Calculated properties

At the GGA-PBE level, α-CdSO4 [Pmn21] shows a length of lattice vector a of 6.571 Å, a length of lattice vector b of 4.870 Å and a lattice parameter c of 4.898 Å. As measured, CdSO4 (Pmn21) has a = 6.558, b = 4.698, c = 4.719 Å (diffraction, on the paper's own axes).
According to GGA-PBEsol, the Ni$_\text{Rh}$ defect (site 2 of 4) in RhCo$_{2}$ [No. 156] (8.33% Ni substitution) has a length of lattice vector a of 2.564 Å, a lattice parameter c of 24.39 Å, an average nearest-neighbor distance at the 12-coordinate dopant site of 2.579 Å and a change in cell volume per atom of -0.718 %.
According to GGA-PBE, ordered Ge$_{0.625}$Si$_{0.375}$ [No. 156] has a length of lattice vector a of 3.975 Å, a lattice parameter c of 13.06 Å, a D$_{calc}$ of 4.156 g/cm³, an average nearest-neighbor distance of 2.427 Å and an average distance from Ge to its 4 nearest neighbors of 2.444 Å.
According to r²SCAN, ordered Si$_{2.5}$Ge$_{0.5}$N$_{4}$ [No. 6] has a length of lattice vector a of 7.659 Å, a length of lattice vector b of 2.933 Å and a lattice parameter c of 7.684 Å.
According to GGA-PBE, ordered Sn$_{0.4}$Ge$_{0.3}$Si$_{0.3}$ [No. 44] has a length of lattice vector a of 4.242 Å, a length of lattice vector b of 4.269 Å and a lattice parameter c of 30.32 Å.
According to GGA-PBE, rhombohedral Bi [No. 166] has a length of lattice vector a of 4.583 Å, a lattice parameter c of 12.16 Å, a D$_{calc}$ of 9.411 g/cm³, an average nearest-neighbor distance of 3.107 Å and a minimum nearest-neighbour distance of 3.107 Å. Experiment gives it a = 4.546, c = 11.862 Å (diffraction) and a density of 9.8 g/cm³ (A7, 293 K).
According to GGA-PBE, MnFeTe2 [P-3m1] has a length of lattice vector a of 4.144 Å, a lattice parameter c of 5.345 Å, a D$_{calc}$ of 7.645 g/cm³, an average nearest-neighbor distance of 2.673 Å and a minimum nearest-neighbour distance of 2.672 Å.
At the GGA-PBE level, Li3Sb [Fm-3m] shows a length of lattice vector a of 6.556 Å, a D$_{calc}$ of 3.361 g/cm³, an average nearest-neighbor distance of 2.839 Å and a minimum nearest-neighbour distance of 2.839 Å. Measurements on it find a = 6.559 Å (β, cubic, high-temperature phase) and a density of 3.34 g/cm³ (β, X-ray density).
According to GGA-PBEsol, Al$_{2}$GaN$_{3}$ [No. 139] has a length of lattice vector a of 2.903 Å and a lattice parameter c of 12.34 Å.
According to r²SCAN, the Cu$_\text{Mg}$ defect in Be$_{3}$MgO$_{4}$ [No. 121] (site fraction 1/8) has a length of lattice vector a of 4.041 Å, a lattice parameter c of 7.760 Å, an average nearest-neighbor distance at the 4-coordinate dopant site of 1.914 Å and a change in cell volume per atom of -0.091 %.
At the PBE+D3(BJ) level, the Mg$_\text{Sb}$ defect (3-fold site) in Sb$_{2}$SSeI$_{2}$ [No. 31] (site fraction 1/8) shows a length of lattice vector a of 4.013 Å, a length of lattice vector b of 8.669 Å, a lattice parameter c of 10.26 Å, an average nearest-neighbor distance at the 3-coordinate dopant site of 2.593 Å and a change in cell volume per atom of -0.349 %.
At the GGA-PBEsol level, a (010) thin film of TiPtSi$_{2}$ (thickness ≈ 11 Å, indices referred to the ordered cell) shows a length of lattice vector a of 4.021 Å, a length of lattice vector b of 5.068 Å, an average nearest-neighbor distance of 2.496 Å and a thickness t measured between outermost atomic centres of 9.741 Å.
At the DFT-LDA level, the As$_\text{Ge}$ defect (site 2 of 4) in ordered Sn$_{0.125}$Si$_{0.375}$Ge$_{0.5}$ [No. 160] (25% As substitution) shows a length of lattice vector a of 4.064 Å, a lattice parameter c of 38.20 Å, an average nearest-neighbor distance at the 4-coordinate dopant site of 2.471 Å and a change in cell volume per atom of 1.345 %.
At the GGA-PBE level, TlAs [No. 216] shows a length of lattice vector a of 6.341 Å, a D$_{calc}$ of 7.276 g/cm³, an average nearest-neighbor distance of 2.746 Å and a minimum nearest-neighbour distance of 2.746 Å.
According to GGA-PBE, As substituting for Se (next to 4 Mg) in MgZnSe2 [P3m1] (1 in 16) has a length of lattice vector a of 4.128 Å, a lattice parameter c of 13.72 Å, an average nearest-neighbor distance at the 4-coordinate dopant site of 2.606 Å and a change in cell volume per atom of 0.250 %.
At the GGA-PBE level, ordered Zr$_{0.5}$Ti$_{0.5}$Si$_{2}$ [No. 38] shows a length of lattice vector a of 3.626 Å, a length of lattice vector b of 3.623 Å and a lattice parameter c of 14.24 Å.
According to GGA-PBEsol, K$_{2}$TaNbO$_{6}$ [No. 225] has a length of lattice vector a of 7.973 Å.
According to GGA-PBEsol, NaCrSe$_{2}$ [No. 166] has a length of lattice vector a of 3.716 Å and a lattice parameter c of 20.23 Å. In experiments on it, a = 3.71, c = 20.29 Å (NaHF2 type, hexagonal axes).
At the GGA-PBEsol level, CoNiSi$_{4}$ [No. 12] shows a length of lattice vector a of 12.51 Å, a length of lattice vector b of 3.770 Å, a lattice parameter c of 6.535 Å, a D$_{calc}$ of 5.036 g/cm³, an average nearest-neighbor distance of 2.293 Å and an interaxial angle β in the conventional cell of 100.1 deg.
According to GGA-PBE, FeNi$_{2}$O$_{4}$ [No. 141] (remark: doubtful) has a length of lattice vector a of 5.735 Å and a lattice parameter c of 8.110 Å.
At the GGA-PBEsol level, WTiO4 [Pnc2] shows a length of lattice vector a of 4.937 Å, a length of lattice vector b of 4.611 Å and a lattice parameter c of 5.619 Å.
At the r²SCAN level, the Zr$_\text{Hf}$ defect in HfVSi [No. 129] (12.5% Zr substitution) shows a length of lattice vector a of 3.649 Å, a lattice parameter c of 7.155 Å, an average nearest-neighbor distance at the 5-coordinate dopant site of 2.733 Å and a change in cell volume per atom of 0.357 %.
According to r²SCAN, the Mo$_\text{V}$ defect in rock-salt VC (site fraction 1/16) has a length of lattice vector a of 4.164 Å, an average nearest-neighbor distance at the 6-coordinate dopant site of 2.122 Å and a change in cell volume per atom of 1.152 %.
According to GGA-PBE, Li [No. 63] has a length of lattice vector a of 3.045 Å, a length of lattice vector b of 5.302 Å, a lattice parameter c of 4.987 Å, a D$_{calc}$ of 0.573 g/cm³, an average nearest-neighbor distance of 3.045 Å and an average distance from Li to its 12 nearest neighbors of 3.053 Å. Experimentally, Li (bc cubic, Im-3m) has a density of 0.534 g/cm³ (293 K).